C40 VSi2 (P6222) by r2SCAN => average DOS within approximately ±0.2 eV of the Fermi level 0.545 states/eV per atom
trigonal Ag2NaRbTe2 (P-3m1, trigonal) by PBEsol => direction-averaged hole mass mh (harmonic mean) 0.123 m_e, VRH shear modulus G 14.70 GPa, modulus of elasticity (Hill average) 37.42 GPa, second-order elastic constant C11 78.35 GPa, second-order elastic constant C12 31.78 GPa
BaPt2Li4 (I4/mmm) by mBEEF => V/N 17.0 Å3/atom
Ba2CoAuN (P4/mmm) by LDA (remark: without LO-TO splitting) => top zone-centre optical mode 867 cm⁻¹
trigonal Ca2F6Mg (P-31m, trigonal), uniaxial [0001] strain of -1.5% by r2SCAN => mean ε_trans 0.438 %
hexagonal Fe3Sn by r2SCAN => unit-cell parameter a 5.484 angstrom, length of lattice vector c 4.353 angstrom, crystal density 8.384 g/cm³, mean nearest-neighbour (NN) spacing 2.545 angstrom, maximum first-shell Fe–neighbour separation r_max 3.007 angstrom; vs lab value: a = 5.463, c = 4.355 Å (powder X-ray diffraction)
K2Na2PbO4 (C2/m) by HSE06 => calculated direct gap Eg,dir 2.431 eV
orthorhombic Al3Cu5 (Cmmm, orthorhombic) by PBEsol => V/N 12.4 Å3/atom
tetragonal CuNV2Zr (P4/mmm, tetragonal), in the ZrTi2CuN lattice by HSE06 (remark: without LO-TO splitting) => top zone-centre optical mode 615 cm⁻¹
cubic PPdY (F-43m, cubic) by evGW0@r2SCAN => calculated direct gap Eg,dir 1.124 eV
Hf2MoCN2 (Imm2) by PBEsol => V/N 11.2 Å3/atom
cubic Au7Si (Fm-3m, cubic) by MACE-MPA-0 (machine-learned potential) => VRH shear modulus G 7.50 GPa, modulus of elasticity (Hill average) 22.06 GPa, second-order elastic constant C11 134.2 GPa, second-order elastic constant C12 123.0 GPa, second-order elastic constant C44 9.17 GPa, Poisson's ratio (Hill) 0.471
rhombohedral Ge2PbSi5 (R3m, rhombohedral) by GFN1-xTB (tight binding) => V/N 24.7 Å3/atom
rhombohedral ordered MoS1.75Te0.25 (R3m, rhombohedral) by PET-OMat-S (machine-learned potential) => second-order elastic constant C44 24.42 GPa, Poisson's ratio (Hill) 0.332, speed of sound (longitudinal, polycrystalline) 4.300 km/s, polycrystalline shear wave velocity 2.157 km/s, Debye temperature (elastic) 267.2 K
Na4OBrI (I4mm) by LDA => calculated direct gap Eg,dir 2.077 eV
SrZn3Ag2 (P6/mmm) by vdW-DF-cx => enthalpy of formation -0.23 eV/atom